When TaCo2 (Fd-3m) is measured, the volume is 12.59 Å³/atom (diffraction). Calculations on C14 TaCo2 with r²SCAN yield an atomic volume of 12.3 Å³ per atom.
With EAM (force field), we obtain for Fe5Co5PtNi in Imm2, #44 (under biaxial strain of +1% in the (001) plane) an atomic volume of 11.4 Å³ per atom.
With HSE, we obtain for Li2TaNbO6 in R3 an atomic volume of 10.5 Å³ per atom.
With PET-OMat-S (machine-learned potential), we obtain for Sr4CuAg3Zn2 in Cm an atomic volume of 27.6 Å³ per atom.
Calculations on BaPbSeTe in R3m, #160 with r²SCAN yield an atomic volume of 36.1 Å³ per atom.
Calculations on CuRh2Se4 in Fd-3m, #227 (under biaxial strain of -0.75% in the (100) plane) with GGA-PBEsol yield an atomic volume of 19.1 Å³ per atom.
With EAM (force field), we obtain for Au3Pd in I4/mmm, #139 an atomic volume of 16.4 Å³ per atom.
With r²SCAN, we obtain for Ba2AlSnAs in P21/m an atomic volume of 36.5 Å³ per atom.
Calculations on Ag12CuAu in Cmmm (+0.5% uniaxial strain along [100]) with EAM (force field) yield an atomic volume of 16.7 Å³ per atom.
With GGA-PBEsol, we obtain for TiNbRh2Cu in Ama2, #40 an atomic volume of 15.3 Å³ per atom.
Calculations on Al2GeS in I-42d (at 4 GPa) with MACE-MPA-0 (machine-learned potential) yield an atomic volume of 21.2 Å³ per atom.
Calculations on Sr4TeSe3 in Imma with GGA-PBEsol yield an atomic volume of 31.4 Å³ per atom.